DFT results

[r²SCAN] Be2SiC2 (P-4m2): formation enthalpy = -0.05 eV atom⁻¹
[r²SCAN] Bi2MnLa (P4/nmm): formation enthalpy = -0.64 eV atom⁻¹
[r²SCAN] LiAg23RuSb7O32 (C2): formation enthalpy = -0.79 eV atom⁻¹
[r²SCAN+rVV10] GeS2 (I212121): formation enthalpy = -0.37 eV atom⁻¹; vs measured: GeS2 (P21/c): formation enthalpy = -125 kJ/mol, or -0.431 eV per atom (at 298 K, by fluorine bomb calorimetry)
[r²SCAN+U] V3Ca3Sr2O13 (P21/m): formation enthalpy = -2.96 eV atom⁻¹
[HSE] WAcN3 (Amm2): formation enthalpy = -1.00 eV atom⁻¹
[HSE] Zn5SbO7F (Imm2): formation enthalpy = -1.61 eV atom⁻¹
[r²SCAN] MnTiSb (P4/nmm): formation enthalpy = -0.38 eV atom⁻¹